Computed values

Q: What does MACE-MPA-0 (machine-learned potential) give for CaO<sub>8</sub>PbPt<sub>6</sub> in #200?
A: The compression modulus is 185 GPa.

Task: estimate the PET-OMat-S (machine-learned potential) result for O<sub>9</sub>TeW<sub>2</sub> in #65.
Answer: compression modulus 201 GPa

Q: What does PET-OMAD-S (machine-learned potential) give for CN<sub>3</sub>TaW<sub>3</sub> in #8?
A: The compression modulus is 278 GPa.

Task: estimate the MACE-MPA-0 (machine-learned potential) result for GePb4 in R-3m.
Answer: compression modulus 29 GPa

Q: What does PBEsol give for alpha-protactinium metal?
A: The compression modulus is 109 GPa.
Experiment gives it a bulk modulus of 118 GPa (Pa-I, body-centered tetragonal, 298 K, isothermal, Birch-Murnaghan fit, high-pressure X-ray diffraction).

Q: What does SevenNet-0 (machine-learned potential) give for Al<sub>2</sub>CaO<sub>6</sub>Zr in #123?
A: The compression modulus is 200 GPa.

Task: estimate the PW91 result for zincblende copper monochloride in #216.
Answer: compression modulus 50 GPa
Experiment gives it a bulk modulus of 38.1 GPa (powder, high-pressure neutron diffraction).

Q: What does SevenNet-0 (machine-learned potential) give for CdO<sub>7</sub>Si<sub>2</sub>Sn in #5?
A: The compression modulus is 143 GPa.